| compound | space group | case | experimental value | functional | remark | result |
|---|---|---|---|---|---|---|
| Cs<sub>2</sub>LiGaH<sub>4</sub>F<sub>2</sub> | No. 12 | uniaxial [001] strain of -2% | - | PBEsol | - | volume 15.6 Å3/atom |
| GeSi<sub>2</sub>N<sub>4</sub> | No. 6 | uniaxial [100] strain of +0.5% | - | HSE06@PBE | - | computed smallest valence-to-conduction band gap at the same k-point 5.060 eV |
| NbW<sub>2</sub>MoSe<sub>8</sub> | No. 187 | - | - | rVV10 | - | density of states within about 0.4 eV of the Fermi energy 0.227 states/eV per atom |
| Cu3Sn | P63/mmc | - | Cu3Sn (Cmcm): volume 14.28 Å³/atom (293 K, diffraction) | LDA | - | volume 13.4 Å3/atom |
| ScInGaN<sub>3</sub> | No. 44 | (001)-plane biaxial strain: -1.2% | - | PBEsol | - | volume 13.5 Å3/atom |
| cubic ZrO<sub>2</sub> | - | - | band gap 5.7 eV (cubic) | PBE0@PBE | - | computed band gap 6.07 eV |
| TiSiO<sub>4</sub> | No. 65 | - | - | revPBE | - | computed smallest valence-to-conduction band gap at the same k-point 1.145 eV |
| W<sub>3</sub>MoSe<sub>6</sub>Te<sub>2</sub> | No. 156 | - | - | MACE-MPA-0+D3(BJ) (machine-learned potential) | - | volume 21.5 Å3/atom |
| anti-CdCl2-type Cs2O | R-3m | -1.2% biaxial strain in the (0001) plane | unstrained Cs2O (R-3m): volume 33.10 Å³/atom (diffraction) | MACE-MPA-0 (machine-learned potential) | - | volume 39.6 Å3/atom |
| AlSb | No. 216 | (001)-plane biaxial strain: -1.5% | unstrained AlSb (F-43m): volume 28.86 Å³/atom (diffraction) | PBE | - | volume 30.0 Å3/atom |
| Ba<sub>2</sub>FeReO<sub>6</sub> | No. 139 | - | - | PBE+U | - | formation energy per atom -2.56 eV/atom |
| zinc-blende GaN | F-43m | - | GaN (P63mc): volume 11.52 Å³/atom (diffraction) | PBE | - | volume 11.8 Å3/atom |
| InGaNSb | No. 160 | (10-10)-plane biaxial strain: +1.6% | - | PBE | doubtful | avg. Fermi velocity v<sub>F</sub> 4.284 10⁵ m/s; strain-induced change in total energy 2.752 meV atom⁻¹ |
| ordered CdS0.25Se0.25Te0.5 | P3m1, No. 156 | +1% uniaxial strain along [0001] | - | PBEsol | doubtful: the gap is so narrow that the bands may be crossed or inverted | computed smallest valence-to-conduction band gap at the same k-point 0.027 eV |
| HfSnSi<sub>2</sub>O<sub>8</sub> | No. 119 | (110)-plane biaxial strain: -1% | - | LDA | - | computed band gap 2.94 eV |
| HfVGe<sub>2</sub> | No. 166 | - | - | PBE | - | density of states within about 0.2 eV of the Fermi energy 0.684 states/eV per atom; avg. Fermi velocity v<sub>F</sub> 2.564 10⁵ m/s; spin polarization ratio near the Fermi energy 35.01 %; largest on-site spin moment 0.766 μB; orientationally averaged unscreened plasma frequency 3.063 eV; ab-plane unscreened plasma frequency 3.040 eV |
| V<sub>3</sub>Mn<sub>3</sub>Ga<sub>5</sub> | No. 194 | - | - | PBE | - | volume 14.4 Å3/atom |
| Ni | No. 139 | - | Ni (Fm-3m): volume 10.94 Å³/atom (diffraction) | AM05 | - | volume 10.4 Å3/atom |
| Sn2Si3Ge5 | R3m | -1.5% biaxial strain in the (11-20) plane | - | PBE | - | a-axis length 4.091 Å; lattice parameter c 50.02 Å; volumetric mass density 4.652 g/cc; mean distance to the closest neighbouring atom 2.461 Å; smallest first-neighbour distance of silicon 2.389 Å; longest center-to-vertex distance in the Si coordination polyhedron 2.492 Å |
| In<sub>3</sub>GaTeSe<sub>3</sub> | No. 8 | uniaxial [001] strain of +1% | - | PBE+D3(BJ) | - | strain-induced change in total energy 0.426 meV atom⁻¹; uniaxial stress σ (positive in tension) 0.543 GPa |
| rock-salt LaTe | Fm-3m | - | - | PBE | - | density of states within about 0.2 eV of the Fermi energy 0.696 states/eV per atom; avg. Fermi velocity v<sub>F</sub> 6.337 10⁵ m/s |
| NbWTi2O8 | Imm2 | - | - | PET-MAD-S 1.6 (machine-learned potential) | - | lowest Γ-point phonon frequency excluding acoustic modes (imaginary reported as negative) 34.49 cm⁻¹ |
| CoNi3 | R-3m | - | CoNi3 (Fm-3m): ordered moment 1.9 μB (for Co, neutron diffraction) | r2SCAN | - | density of states within about 0.2 eV of the Fermi energy 1.073 states/eV per atom; avg. Fermi velocity v<sub>F</sub> 3.425 10⁵ m/s; spin polarization ratio near the Fermi energy -74.16 %; largest on-site spin moment 1.916 μB |
| MgCd<sub>2</sub>S<sub>2</sub>Se | No. 156 | (11-20)-plane biaxial strain: -2.4% | - | PBE+D3 | - | computed band gap 1.10 eV |